At the DFT (LDA) level, IrAsTe in P2_13 shows a calculated smallest direct gap of 1.310 eV.
According to revM06, CaHN in Pnma (keeping the SrHN lattice) has a calculated smallest direct gap of 4.593 eV.
According to v2-sregTM, ordered YAl0.5In0.5Br4 in P-1 (keeping the Y2AlInI8 lattice) has a calculated smallest direct gap of 2.291 eV.
At the vdW-DF level, ordered Na0.5K0.5H in R3m shows a calculated smallest direct gap of 3.602 eV.
At the hybrid DFT (HSE06) level, CuAsS2 in Pnma shows a calculated smallest direct gap of 1.121 eV.
According to DD-PBE0, Na5H4Cl in Immm has a calculated smallest direct gap of 6.492 eV.
According to GW (G0W0 from PBE), ordered Mg0.5Hg0.5S in P-4m2 has a calculated smallest direct gap of 2.036 eV.
According to hybrid DFT (HSE06), B5P2As2Sb in R3m has a calculated smallest direct gap of 2.512 eV and a hole mass (harmonic mean over directions) of 0.306 m_e.
At the B3PW91 level, Ga2Se2Te in I4_1md shows a calculated smallest direct gap of 2.966 eV.
At the hybrid DFT (HSE06) level, ordered In0.4Ga0.6Sb0.4As0.6 in Imm2 shows a calculated smallest direct gap of 0.277 eV.
According to HSE06+D3(BJ), GaBNAs in P-6m2 (pressure: 1 GPa) has a calculated smallest direct gap of 0.526 eV.
At the GW (G0W0 from HSE06) level, SrMg2TeO6 in R-3 shows a calculated smallest direct gap of 6.675 eV.
According to DD-r2SCANH, zinc indium telluride in P-42m has a calculated smallest direct gap of 1.648 eV. As measured, ZnIn2Te4 (I-4) has a smallest direct gap of 1.87 eV (reflectivity).
According to rev-vdW-DF2, SiBr4 in I-43m has a calculated smallest direct gap of 3.806 eV.
At the LC-ωPBE level, gallium vanadate in Cmcm shows a calculated smallest direct gap of 10.37 eV.
According to DD-RSH-CAM+SOC, strontium zinc oxide in R-3m (+2% biaxial strain in (10-10), no Poisson relaxation) has a calculated smallest direct gap of 6.038 eV. Experiment gives SrZnO2 (Pnma) a band gap of 3.95 eV (nanostructure, optical absorption edge).
At the DFT (r2SCAN) level, MgTe in P3m1 shows a calculated smallest direct gap of 3.140 eV. Experimentally, MgTe (F-43m) has a band gap of 3.6 eV.
At the hybrid DFT (HSE06) level, Cs2GaCl5 in I4mm shows a calculated smallest direct gap of 4.934 eV.
At the r2SCAN+D3(BJ) level, CuAlCOCl4 in P-1 (remark: doubtful: the cell may not be fully relaxed) shows a calculated smallest direct gap of 4.061 eV.
At the hybrid DFT (HSE06) level, ordered Sn0.2Si0.8 in R-3m shows a calculated smallest direct gap of 0.884 eV.
According to HLE17, 4H-SnS2 in P63mc (+3.6% shear strain between [0001] and [1-100]) has a calculated smallest direct gap of 2.081 eV. In the lab, unstrained SnS2 (P-3m1) shows a smallest direct gap of 2.88 eV (optical measurement).
According to hybrid DFT (HSE06), Y2B2O4SeS in Cm has a calculated smallest direct gap of 4.103 eV.
According to revTPSS, Mg4SnS4Te in R3m (keeping the Cd4SnS4Te lattice) has a calculated smallest direct gap of 1.587 eV.
At the CAM-B3LYP level, ordered Cd0.25Hg0.5Mg0.25Te in I-4 shows a calculated smallest direct gap of 3.384 eV.
At the hybrid DFT (HSE06) level, TiSiC2 in P3m1 (uniaxial strain ∥ [0001]: -1%) shows a calculated smallest direct gap of 1.744 eV, an energy relative to the unstrained cell of 0.596 meV/atom and a uniaxial stress, positive in tension of -1.363 GPa.
At the M06-2X level, Ba2Cu2STeSe in Cm (+2% biaxial strain in (001), no Poisson relaxation) shows a calculated smallest direct gap of 4.185 eV.
According to DFT (PBEsol), ordered Cd0.75Zn0.25Se0.5Te0.5 in P3m1 has a calculated smallest direct gap of 0.228 eV.
According to hybrid DFT (HSE06), CsAcSeTe in R3m (uniaxial strain ∥ [0001]: -0.8%) has a calculated smallest direct gap of 3.058 eV, an energy relative to the unstrained cell of 0.296 meV/atom and a uniaxial stress, positive in tension of -0.278 GPa.
According to DFT (r2SCAN), Be2Zn3SSe4 in R3m (pressure: 4 GPa) has a calculated smallest direct gap of 2.687 eV.
At the hybrid DFT (HSE06) level, YCuOSe in P4/nmm shows a calculated smallest direct gap of 2.426 eV and a hole mass (harmonic mean over directions) of 0.577 m_e. Experiment gives YCuOSe (P4/nmm) an optical gap of 2.58 eV (polycrystal, bulk).
According to hybrid DFT (HSE06), Ga2AlPAs2 in I-4m2 (pressure: 0.5 GPa) has a calculated smallest direct gap of 2.260 eV.
According to rev-vdW-DF2, TeAsBr in P3m1 has a calculated smallest direct gap of 0.902 eV.